Computed values

GW (G₀W₀@r2SCAN) run on trigonal PbSn3Cs4Sb4 (P3m1, #156), under biaxial strain of -1.6% in the (10-10) plane finished: calculated band gap = 0.44 eV
HSE06 run on monoclinic Sc2InYB2N6 (Cm, #8) finished: calculated band gap = 1.50 eV
LDA run on Ga (R-3m), at 3 GPa finished: calculated band gap = 0.00 eV; vs observed: Ga (Cmce) at ambient pressure: band gap = 0 eV (a metal, no gap)
HSE06 run on 2H-SiC (P63mc) finished: calculated band gap = 3.16 eV; vs observed: band gap = 3.2 eV (2H)